MnRuGa3 in P-4c2 by PBE → E_f -0.01 eV atom⁻¹
TiSiO4 in F-43m by PET-MAD-S 1.6 (machine-learned potential) → mean atomic volume 20.4 Å³/atom
Mo3WS8 in No. 187, -2.4% biaxial strain parallel to (0001), zero out-of-plane strain by rVV10 → average nearest-neighbor distance 2.419 angstrom, minimum distance from S to its nearest neighbors 2.417 angstrom, distance from S to its farthest first-shell neighbor 2.424 angstrom
cotunnite-type thorium(IV) oxide by r²SCAN → a-axis length 6.156 angstrom, length of lattice vector b 3.764 angstrom, c-axis length 7.110 angstrom, mass density 10.64 g cm⁻³, average nearest-neighbor distance 2.335 angstrom [experiment: ThO2 (face-centered cubic, Fm-3m): density = 10 g/cm³ (298 K, x-ray)]
stannic fluoride in No. 139, +1.6% biaxial strain parallel to (001), zero out-of-plane strain by rev-vdW-DF2 → electron band mass 0.59 m0
NbTaS4 in No. 187 by rev-vdW-DF2 → mean atomic volume 18.9 Å³/atom
dipalladium silicide in No. 225 by LAK → minimum optical phonon frequency ω_min at the Γ point (imaginary modes negative) 176.0 1/cm
GeSi4 in No. 160, biaxial ε_∥ = -1%, (10-10) plane by mBJ (remark: doubtful: the run may have ended in a false, metastable or unconverged electronic or spin state) → harmonic mean of the directional hole effective masses 0.244 m0
PtSn3S8 in No. 166, biaxial ε_∥ = +0.8%, (0001) plane by PBEsol (remark: without LO-TO splitting) → highest optical phonon frequency at Γ 337 1/cm
Nb2S3Se, nanosheet, cell parameters taken from Mo2S3Se by r²SCAN → D(E) averaged from about 0.2 eV below to about 0.2 eV above E_F 0.792 states/eV per atom
tetradymite-type Sb2SeTe2, +3% biaxial strain parallel to (0001), zero out-of-plane strain by MACE-MPA-0+D3(BJ) (machine-learned potential) → ΔE vs. the undeformed cell 14.20 meV/atom, average in-plane stress (tensile positive) 2.380 GPa
elemental thallium in No. 194, +1% biaxial strain parallel to (0001), zero out-of-plane strain by PW91 → calculated band gap E_g 0.00 eV [experiment: unstrained Tl (P63/mmc): band gap = 0 eV (a metal, no gap)]
AlGaP2 in No. 156 by PBE+D3(BJ) → harmonic mean of the directional hole effective masses 0.330 m0
Co2Mg9Ca in No. 191, under uniaxial strain of -1.6% in the [1-100] direction by PBEsol → a-axis length 8.692 angstrom, c-axis length 3.984 angstrom, mass density 2.374 g cm⁻³, average nearest-neighbor distance 2.707 angstrom, minimum distance from Mg to its nearest neighbors 2.515 angstrom, distance from Mg to its farthest first-shell neighbor 3.254 angstrom
Al2B2N3P in P3m1 by PBE+D3 (remark: doubtful: it includes the strain energy of another functional's geometry) → E_f -0.24 eV atom⁻¹
Lu2MgS4 in No. 122 by MACE-MPA-0+D3(BJ) (machine-learned potential) → E_f -1.98 eV atom⁻¹
MgZnTe2 in R3m, -1.5% uniaxial strain along [11-20] by MACE-MPA-0 (machine-learned potential) → mean atomic volume 32.0 Å³/atom
MgZn3O4 in P3m1, +1.5% uniaxial strain along [0001] by GW (G0W0 from PBEsol) → calculated E_g^dir 2.482 eV [experiment: MgZn3O4 (alloy, P63mc): band gap = 3.83 eV (film, optical absorption)]
TaSbSe5 in No. 6 by MACE-MPA-0 (machine-learned potential) → minimum optical phonon frequency ω_min at the Γ point (imaginary modes negative) -34.59 1/cm
Sn3HfO8 in No. 6, under uniaxial strain of +1.6% in the [100] direction by mBJ → calculated band gap E_g 4.23 eV
diantimony tritelluride in No. 166, biaxial ε_∥ = -1%, (0001) plane by r²SCAN+D4 → mean atomic volume 32.7 Å³/atom [experiment: unstrained Sb2Te3 (R-3m): volume = 31.24 Å³/atom (diffraction)]
Ga2InAs2Sb in No. 156 by PET-OMat-S (machine-learned potential) → G_Hill 25.26 GPa, VRH Young's modulus 64.14 GPa, C11 76.27 GPa, C12 28.48 GPa, C13 27.95 GPa, C33 98.94 GPa
TaSiC2 in P3m1 by PBE → E_f 0.00 eV atom⁻¹
WLiO3 in No. 167, cell parameters taken from LiOsO3 by PBEsol → average nearest-neighbor distance 1.927 angstrom, average nearest-neighbor distance at the 6-coordinate W site 1.923 angstrom